First-principles data

With PBEsol, we obtain for CuPtTi (P4/nmm, #129) a B0 of 184 GPa.
Calculations on RuTi3 (P4/mmm, #123) with rVV10 yield an average volume per atom of 16.0 Å3/atom.
With vdW-DF2, we obtain for BaAgGa3 (I-4m2) an E_f of -0.42 eV/atom.
Calculations on Ag2PbO2 (silver plumbite) (C2/c, #15) (+2.4% biaxial strain in the (010) plane) with r2SCAN yield a unit cell dimension a of 8.876 Å, a cell length b of 8.596 Å, a length of lattice vector c of 6.231 Å, a ρ_calc of 8.448 g/cm3, a mean nearest-neighbour (NN) spacing of 2.133 Å and a shortest Ag–neighbor distance in the first coordination shell of 2.101 Å. As measured, Ag2PbO2 (C2/c) has b = 8.704 Å (crystal structure refinement, on the paper's own axes).